First-principles data

Compound, Space group, Functional, Remark, Atomic volume [Å³/atom], observed
TiHfGe, P-62m, PET-OMat-S (machine-learned potential), -, 17.8, -
NiCu3TeSe3, R3m, r²SCAN, -, 21.2, -
Zr2Sc2O7, C2/m, rigid-ion Morse (force field), -, 15.1, -
Pt3SnS2Se6, Pm, r2SCAN+D3(BJ), -, 22.3, -
Sr2SI2, C2/m, rVV10, -, 36.9, -
CdSnAsSb, Cc, r²SCAN, -, 31.5, -
CrW3, Fm-3m, SevenNet-l3i5 (machine-learned potential), -, 15.0, -
TiZr3Lu4O14, R-3m, PBEsol, -, 12.3, -
V2ZnHg3Ga2, Fmmm, HSE06, -, 16.7, -
B1 AlN, -, SevenNet-0 (machine-learned potential), -, 8.4, AlN (P63mc): volume 10.43 Å³/atom (diffraction)
Cs2PoI6, Fm-3m, PBEsol, -, 44.7, volume 45.52 Å³/atom (diffraction)
Cd4I5Br3, Pm, PET-OMAD-S+D3(BJ) (machine-learned potential), -, 30.4, -
orthorhombic YLaO3, -, MACE-MPA-0 (machine-learned potential), -, 15.5, -
PtCoFe2B2, Fmm2, r²SCAN, doubtful, 9.9, -
WYC2, Pnma, PBEsol, -, 12.7, -
Re4W2Ta, I4mm, MACE-MPA-0 (machine-learned potential), -, 15.7, -
SnNa2ICl3, Amm2, HSE06, -, 29.9, -
TbTl3, Pm-3m, PET-OMat-S (machine-learned potential), not the ground state, 27.3, volume 25.66 Å³/atom (diffraction)
TiRb2Cl4Br2, I4/mmm, PET-OMat-S (machine-learned potential), -, 31.8, -
Ag4PdNi3Mg, Imm2, EAM (force field), -, 15.6, -
AuSb, R-3m, r²SCAN, -, 23.5, -
Ti5Nb4, Fmmm, PET-MAD-S 1.6 (machine-learned potential), doubtful: it relaxed to a cell whose proportions differ from the given one's by over 8%, 17.7, -
TaMo, P4/nmm, PBEsol, -, 16.3, -
Al2Ga2Ag3CuTe8, C2, r²SCAN, -, 29.8, -
VNbZrCaO8, I-4m2, PBEsol, -, 13.1, -
Zn2LaGeC, Cmcm, r²SCAN, -, 17.5, -
Mg2SeS, Fmm2, HSE06, -, 30.6, -
In5GaP6, C2, r²SCAN, -, 24.8, -
ScAgGa, P63/mmc, r2SCAN+rVV10, -, 18.2, -
Cs2AsPS6, Imm2, MS2, -, 32.7, -
La6As2S, C2/m, HSE06, -, 30.7, -
FeLaCN, P4/nmm, r2SCAN+rVV10, -, 12.1, -